{"compound": "Au2Ag", "space_group": "P63/mmc", "method": "PBEsol", "volume [Å³/atom]": 17}
{"compound": "InAgTe2", "space_group": "P-42_1m, no. 113", "system": "biaxially strained by +4.5% in the (100) plane", "method": "PBE", "volume [Å³/atom]": 31, "measured": "unstrained InAgTe2 (I-42d): volume = 33.02 Å³/atom (diffraction)"}
{"compound": "vanadium(III) oxychloride (VOCl)", "space_group": "Pmmn, no. 59", "method": "r²SCAN+D3(BJ)", "volume [Å³/atom]": 16, "measured": "volume = 16.44 Å³/atom (diffraction)"}
{"compound": "Au4NBr", "space_group": "P-43m", "method": "PBEsol", "volume [Å³/atom]": 22}